* isolated neutral Mo–W diatomic system, lowest-energy electronic solution found, vs. two non-interacting atoms: scalar-relativistic r²SCAN (remark: not checked against measurements; lacks spin-orbit coupling, which matters here) interaction potential at an internuclear distance of 1.8 Å -2.045 eV, interaction potential at an internuclear distance of 2 Å -3.188 eV
* gas-phase dissociative electron attachment e⁻ + Zr(NHMe)4 → Zr(NHMe)3⁻ + NHMe: PBE0-D3(BJ)//ωB97X-D3(BJ) (remark: not checked against measurements) reaction threshold energy from thermochemistry at 0 K 3.70 eV
* CH3NH* on Al-terminated Al3Ta(110): optB88-vdW//rev-vdW-DF2 (remark: the same calculation in rev-vdW-DF2 missed its lab check) formation energy relative to CH4(g), NH3(g) and H2(g) -0.38 eV
* iPrOH adsorbed on amorphous Si3N4 with 4.3 NH2 and 4.3 NH per nm², adsorbed as the whole molecule, 0.86 per square nanometre: r²SCAN+rVV10 (remark: one small patch, and a learned potential made the glass; the surface is metastable, as it has a lower form) net QTAIM charge of the adsorbate -0.04 e, vacuum-level change caused by the adsorbate 0.05 eV
* Cu(111) (clean surface), surface Cu atom (bonded to H and 9 Cu, and to Si of the adsorbate; 0.1 Å above the adsorbate-free surface's top heavy atom; one of 2 alike) beside intact adsorbed SiH3(NiPr2), at a coverage of 1.14/nm²: r²SCAN on r²SCAN+rVV10 geometries (remark: at best metastable, as a reacted form is lower) Cu Bader charge (ground state) -0.01 e, net Bader charge of the core-ionized copper atom, core-hole charge included 0.50 e, range (max − min) of Cu 2p3/2 shifts over like atoms in the initial-state approximation 0.11 eV
* antimony-doped Hf0.5Zr0.5O2 in the polar Pca2_1 phase, Sb on 6.25% of cation sites with compensating V_O on 1.56% of O sites, fully relaxed, one Hf15Zr15Sb2O63 special quasirandom structure (SQS), single-domain, x_1 along the long axis and x_3 along P, with P referenced to fluorite: r2SCAN (remark: not checked against measurements) piezoelectric modulus d33 -1.4 pm/V, piezoelectric modulus d31 -4.0 pm/V, piezoelectric modulus d32 -2.1 pm/V, piezoelectric modulus d15 -4.2 pm/V, piezoelectric modulus d24 7.6 pm/V, d33,f (clamped film, along c) -3.20 pm/V
* the reaction CH2CN* → CHCN* + H* on Al-terminated RuAl(100): harmonic transition-state theory on optB88-vdW//rev-vdW-DF2 (remark: the same calculation in rev-vdW-DF2 missed its lab check on barriers) base-10 logarithm of the forward reaction rate constant in s⁻¹ at 200 °C -0.6, base-10 logarithm of the forward reaction rate constant in s⁻¹ at 300 °C 2.0, base-10 logarithm of the forward reaction rate constant in s⁻¹ at 400 °C 3.8, log10 of the reverse reaction rate per site in s⁻¹ at unit coverages and 300 °C 3.1
* gas-phase reaction Rh(CH2CHCH2)3 + H2O2 → Rh(CH2CHCH2)2(OOH) + CH3CHCH2: PBE0-D3(BJ)//ωB97X-D3(BJ) (remark: the same calculation in ωB97M-V missed its lab check on activation energies; the saddle lies below the separated products) enthalpic barrier at 298 K from infinitely separated reactants along the singlet reaction path 33.3 kJ/mol
* gaseous ZrCl3(Me-amd), name: trichloro(N,N'-dimethylacetamidinato)zirconium: ωB97M-V without VV10//ωB97X-D3(BJ) (remark: not checked against measurements) mean static electronic polarizability ⟨α⟩ 22.0 Å3
* amorphous indium gallium zinc oxide with an atomic ratio of In:Ga:Zn = 4:2:3, Zn atom (with a share of the trapped electrons; neighbours O at 1.91, 1.91 and 2.11 Å; nearest metal In at 2.70 Å; 3.77 Å from the defect) at interstitial H (charge -1; as a hydroxyl; nearest metals In at 2.4 Å, In at 2.5 Å, Ga at 2.9 Å, Ga at 2.9 Å and In at 3.1 Å): HSE06 ΔSCF on r²SCAN geometries (remark: not checked against measurements; a learned potential made the glass; it may ionize in a larger cell; metals trap two of the electrons, and in HSE06 such forms are almost never as stable as charge +1; includes a lasting rearrangement of the glass; without the cell's charged background, about 0.2 eV higher per unit of positive charge) ΔBE(Zn 2p) relative to the Zn mean in the defect-free film -0.42 eV
* the reaction CH3CH2CH3* → CH3CH2CH2* + H* on Si-terminated TaSi2(10-12): rev-vdW-DF2 (remark: this method missed its lab check) E_a from the adsorbed reactant 1.25 eV, transition-state energy referenced to the vapor-phase reactant 0.93 eV
* hydroxylated monoclinic HfO2(001), with 7.6 bridging OH per nm², reaction O-H* + TaCl5 → O-TaCl4* + HCl (first ligand exchange), 1.06 nm² cell: transition-state theory on r²SCAN+rVV10 (remark: this method missed its lab check on barriers; a lower path may exist) log10 of the rate constant in s⁻¹ from the adsorbed state at 100 °C 5.1, log10 of the rate constant in s⁻¹ from the adsorbed state at 200 °C 6.7, log10 of the rate constant in s⁻¹ from the adsorbed state at 300 °C 7.7, log10 of the rate constant in s⁻¹ from the adsorbed state at 400 °C 8.5
* m-O2Zr, zirconium vacancies, -4 charge state, excluding phonon scattering by free carriers, isotropic average: HSE06 (partly with r²SCAN force constants) + T-matrix and Boltzmann transport (remark: the same calculation in r2SCAN missed its lab check on dopants that give free carriers; the defect's scattering is probably a little low; the change in the bonds probably reaches beyond the atoms calculated; the host's anharmonic force constants fit less well than usual; a lower structure may have been missed; this charge state may not be the stable one) defect density required to reduce the lattice thermal conductivity by 10% at 300 K 1.5e+19 cm^-3, defect density required to reduce the lattice thermal conductivity by 50% at 300 K 2.2e+20 cm^-3
* H-terminated Si(001)-(2×1) under −3.0% in-plane strain, reaction SiH4(g) + H* → SiH3* + H2(g) (exchange with a surface group; the molecule's Si atom gives one of its own H atoms to the leaving group, and takes the surface's) at a surface Si atom, 2.22 nm² supercell: ωB97M-V//r²SCAN+rVV10 with a CCSD(T) cluster correction (remark: not checked against measurements) adsorption energy before reaction (negative if bound) -0.18 eV, energy change on going from the separated reactants to the separated products -0.13 eV, product-complex energy relative to the separated reactants (products adsorbed, not yet desorbed) -0.19 eV, E_des of the gaseous product 0.06 eV
* beta-Ga2O3, Be_Ga-S_O complex, charge +3, at a 6-fold site of Ga and a 4-fold site of O, C1 but nearly Cs symmetry, local vibrational mode: the 2nd highest of 3, an asymmetric O-S-O stretch: r2SCAN (remark: its lab check passed, but had no case like this; the structure may be metastable in r2SCAN) isotopic shift of the harmonic frequency on replacing the defect's ³²S with ³⁴S -8.3 cm^-1, harmonic isotopic shift on replacing ¹⁶O with ¹⁸O at a site 1.58 Å from the defect's S -21.2 cm^-1
* capture of a free electron by vapor-phase CF3CH2OCF2CHF2 with dissociation to CHF2CF2O⁻ + CF3CH2, parent molecule: 1,1,2,2-tetrafluoroethyl 2,2,2-trifluoroethyl ether: PBE0-D3(BJ)//ωB97X-D3(BJ) (remark: not checked against measurements) reaction threshold energy from thermochemistry at 0 K -0.38 eV
* hexagonal NTa (P-6m2), WC prototype, isotropic in-plane tensile strain in (0001), out-of-plane dimension relaxed: r2SCAN minimum acoustic tensor eigenvalue ρv² under 10% biaxial strain 96.9 GPa, minimum acoustic tensor eigenvalue ρv² under 14% biaxial strain 48.8 GPa
* gas-phase dissociative electron attachment e⁻ + tBuOH → (CH3)2COH + CH3⁻, parent molecule: tert-butanol: CCSD(T)//ωB97X-D3(BJ) (remark: not checked against measurements) reaction threshold energy from thermochemistry at 0 K 3.60 eV
* amorphous InGaZnO4 of low density (4.75 g/cm³), Zn atom (with a share of the trapped electrons; neighbours O at 1.92, 2.09 and 2.09 Å; nearest metal Zn at 2.32 Å; 2.51 Å from the defect) at interstitial H (charge -1; as a hydroxyl; nearest metals Zn at 2.4 Å, Zn at 2.4 Å, Zn at 2.5 Å, Zn at 2.5 Å and Ga at 2.6 Å): r2SCAN (remark: a learned potential made the glass; it may ionize in a larger cell; metals trap two of the electrons, and in HSE06 such forms are almost never as stable as charge +1) change in s-orbital occupation in the atomic sphere relative to the same atom in the defect-free structure 0.11
* α-Sb2Zr, r2SCAN-optimized geometry with lattice parameters c < a < b: LAK + Boltzmann transport with a constant mean free path (remark: the same calculation in r2SCAN missed its lab check; the mean Hall coefficient's sign depends on the scattering that is assumed; so anisotropic that a polycrystal's value can lie far from the mean) ordinary low-field Hall coefficient R_H for B ∥ a at 295 K (negative for electrons) 20.2 ×10⁻¹⁰ m³/C, ordinary Hall coefficient for B ∥ b and ω_cτ ≪ 1 at 295 K (R_H < 0 for electrons) 18.6 ×10⁻¹⁰ m³/C, low-field ordinary Hall coefficient R_H at 295 K for B ∥ c -46.9 ×10⁻¹⁰ m³/C, orientationally averaged weak-field ordinary Hall coefficient at 295 K -2.70 ×10⁻¹⁰ m³/C
* elementary step AlCl2* → AlCl* + Cl* at the Al/Ni-terminated (110) surface of NiAl: rev-vdW-DF2 (remark: this method puts whole depositions too far uphill) Δ_rE for separately adsorbed species 0.41 eV
* the gas-phase dissociation SiHF2Br → SiHFBr + F: ωB97M-V//ωB97X-D3(BJ) (remark: not checked against measurements) bond dissociation energy at 0 K 6.77 eV
* TiSi2 (Cmcm), randomly placed Si atoms on Ti sites, 6.1 per 100 lattice sites, or 18% of the Ti sites, atoms at rest, averaged over directions: r²SCAN + Kubo-Greenwood on PBEsol geometries (remark: not checked against measurements; many defects may have changed form on relaxing) residual (zero-temperature) resistivity 145 μΩ cm, specific residual resistivity of the defects ρ_0/c 24 μΩ cm per % of sites
* near-interface C dangling bond with three Si back-bonds at Al2O3/4H-SiC(0001), 0.9 Å into the 4H-SiC from interface 2, the C face, (000-1), of 4H-SiC against Al2O3, total charge +1, reaction: among the atoms of C-H + H in a bond of the channel, a step that breaks C-Si, C-H and Al-H and forms C-H and C-Al: HSE06 (remark: one path at one site in one model; the reactants have a lower arrangement; the products have a lower arrangement; this method missed its lab check) total-energy change from initial to final state 1.05 eV
* dissociation of adsorbed CH3CH(CH3)OH into adsorbed CH3C(CH3)OH and H on Co(0001): r²SCAN+rVV10//rev-vdW-DF2 (remark: the same calculation in rev-vdW-DF2 missed its lab check) E_a from the adsorbed reactant 1.06 eV, transition-state energy referenced to the vapor-phase reactant 0.22 eV
* Mo(110)/a-SiO2/Mo(110) (+1.8 O/nm²), mean line of the regular Mo atoms inside the electrode in a stack: r²SCAN ΔSCF (remark: one small model of the interface; the stack has a lower, rebuilt form) Mo 3d5/2 binding energy relative to the Fermi level, calibrated to one measured line 228.07 eV
* coincidence interface of Si-terminated CoSi2(111) with N-terminated wurtzite AlN(000-1), 9:13 surface unit cells, twist angle 13.9°, in-plane strain in AlN of 0.7% and 0.7%: r²SCAN+rVV10 (remark: the same calculation in r2SCAN missed its lab check; an idealized interface; depends a little on the partner's thickness) adhesion work 3.73 J m-2
* 4H-CSi, C_Si-C_i complex, 4H polytype, charge +1, Cs symmetry, atom: one of the defect's two C, with 3 C as neighbours: r2SCAN largest principal self-force constant with all other atoms frozen 55.6 eV/Å², self-force constant along the middle principal axis with the rest of the lattice frozen 31.7 eV/Å², self-force constant along the softest principal axis with the rest of the lattice frozen 11.0 eV/Å²
* Cu2HfIn (Fm-3m): r2SCAN a-axis lattice constant 6.3496 angstrom [experiment: a = 6.351 Å (single crystal, single-crystal X-ray diffraction)]
* diamond (C), point defect Fe_C, net spin moment: 1 μB for charge +1, 0 μB for charge 0: HISS + one-dimensional multiphonon theory with HSE06 coupling (remark: from an extrapolated curve; other routes probably dominate; depends on where the coupling is taken; such values missed their lab check badly, and real capture can be far faster) direct MPE hole capture cross section at 300 K (initial charge 0) 7.5e-23 cm²
* amorphous SiO2 with 4.1 OH/nm², reaction [C8H11O2Si]* + Mo(CO)6 → [C8H11O2Si]Mo(CO)5* + CO at a full inhibitor layer of trimethoxy(phenyl)silane (bound by SiPh(OMe)3 + H* → SiC8H11O2* + CH4O; 2.1 per nm²), less one molecule per cell,, 1.45 nm² slab cell, gas phase at 10 Pa: transition-state theory on ωB97M-V//r²SCAN+rVV10 (remark: not checked against measurements; one patch of a glass that a learned potential made; the reference layer relaxed to a lower form; the slab has a lower form; with estimated vibrations) base-10 logarithm of the per-site net rate in s⁻¹ at 150 °C, assuming no competing reactions -10.7, base-10 logarithm of the per-site net rate in s⁻¹ at 250 °C, assuming no competing reactions -8.7, base-10 logarithm of the per-site net rate in s⁻¹ at 350 °C, assuming no competing reactions -7.3
* electron-induced heterolytic cleavage GeFBr2 → GeFBr⁺ + Br⁻ in the gas phase: B2GP-PLYP-D3(BJ)//ωB97X-D3(BJ) (remark: not checked against measurements) reaction threshold energy from thermochemistry at 0 K 8.42 eV